Calculated properties

Q: What does DFT-PBE give for Y2O3 in R-3c (-2.4% biaxial strain in the (11-20) plane)?
A: The electron effective mass is 0.52 m_e.

Task: estimate the rigid-ion Morse (force field) result for geikielite (MgTiO3).
Answer: cell volume per atom 10.6 Å³ per atom
Experimentally, it has a volume of 10.25 Å³/atom (diffraction).

Task: estimate the DFT-PBE result for GaAlP2 in P-4m2.
Answer: cell volume per atom 20.9 Å³ per atom

Task: estimate the DFT (LDA) result for Cd3ZnSe4 in Cm (remark: without LO-TO splitting).
Answer: maximum zone-center phonon frequency (no LO-TO splitting) 227 cm^-1

Task: estimate the DFT-PBE result for Rb5Cl4I in P4/mmm (at 1.5 GPa).
Answer: cell length a 9.316 angstrom, c 4.100 angstrom, volumetric mass density 3.248 g/cm³, mean NN distance 3.304 angstrom, smallest first-neighbour distance of chlorine 3.246 angstrom and longest Cl bond length in the first coordination shell 4.100 angstrom

Q: What does DFT (LDA) give for TaNbO5 in Pm (remark: doubtful)?
A: The calculated smallest direct gap is 2.805 eV.

Q: What does DFT (LDA) give for KBr in Pm-3m (at 8 GPa)?
A: The static dielectric constant is 5.3.
When KBr (Fm-3m) at ambient pressure is measured, the static permittivity is 4.78 (bulk).

Task: estimate the PBE+D3 result for Al4Sb3P in P-43m (+2% uniaxial strain along [111]).
Answer: cell volume per atom 27.3 Å³ per atom

Task: estimate the DFT-PBEsol result for B20 RhGe (remark: doubtful).
Answer: N(E) within ~0.2 eV of E_F 0.210 states/eV per atom

Q: What does DFT-r2SCAN give for H3Cu2O3Br in R-3m?
A: The cell volume per atom is 11.0 Å³ per atom.

Q: What does revPBE give for PdCrO2 in C2/m (-1.5% uniaxial strain along [010])?
A: The N(E) within ~0.4 eV of E_F is 0.276 states/eV per atom and the largest on-site spin moment is 2.550 μ_B.
In the lab, unstrained PdCrO2 (delafossite, R-3m) shows an ordered moment of 2.2 μB (single crystal, for Cr, 2 K, single-crystal neutron diffraction).

Q: What does PET-OMAD-S (machine-learned potential) give for PbZnSeTe in R3m (remark: without LO-TO splitting)?
A: The maximum zone-center phonon frequency (no LO-TO splitting) is 168 cm^-1.

Task: estimate the DFT-PBEsol result for Cd2SSe in R-3m (remark: without LO-TO splitting).
Answer: maximum zone-center phonon frequency (no LO-TO splitting) 218 cm^-1

Task: estimate the PET-OMat-S (machine-learned potential) result for ScInN2 in P3m1 (at 5 GPa).
Answer: C44 48.06 GPa, ν_VRH 0.360, polycrystalline longitudinal sound velocity 6.267 km s⁻¹, isotropic aggregate V_S 2.932 km s⁻¹ and Θ_D (elastic) 400.8 K

Task: estimate the DFT-PBEsol result for K4PCl in R-3m.
Answer: VRH shear modulus G 6.20 GPa, Young's modulus (Voigt–Reuss–Hill average) 15.68 GPa, C11 24.05 GPa, C12 8.87 GPa, C13 6.65 GPa and C33 12.73 GPa

Q: What does DFT-PBEsol give for Ge3S2Se in I4/mmm (remark: without LO-TO splitting)?
A: The maximum zone-center phonon frequency (no LO-TO splitting) is 195 cm^-1.